Calculated properties

Li2PtP (P63/mmc) | DFT (r2SCAN) | shear modulus of elasticity: 39.6 GPa | Young modulus: 101 GPa
CuCr2Se4 (No. 12) | r2SCAN+rVV10 | largest local moment: 2.84 Bohr magnetons | μ0M: 0.47 T | modulus of the electron spin polarization P(EF): 44 % | magnetic energy difference ΔE = E_other − EFM (lowest-energy other order): 12 meV per magnetic atom; vs measured: CuCr2Se4 (Fd-3m): ordered moment 2.81 μB (for Cr, neutron diffraction), saturation moment per atom 0.68 μB (5 K, magnetometry)
UPt2Sn2 (P4/nmm) | DFT (r2SCAN) | volume: 22 Å³/atom
NaCl (No. 65) | DFT (r2SCAN) | volume: 38 Å³/atom; vs measured: NaCl (Fm-3m): volume 22.42 Å³/atom (295 K, diffraction)
La2CoCuI (No. 187) | DFT (r2SCAN) | volume: 27 Å³/atom
CsCl-type ZrPd | DFT (r2SCAN) | volume: 19 Å³/atom
BeMnF4 (No. 141), element: Mn | PBEsol+U+V | average U value from linear response theory: 5.60 eV | mean linear-response V (metal–ligand): 1.18 eV | PBEsol+U+V d-orbital weight at the VBM: 53 %
Ba5Mo2Tc2O15 (No. 194) | r2SCAN+U | ΔEf: -2.6 eV per atom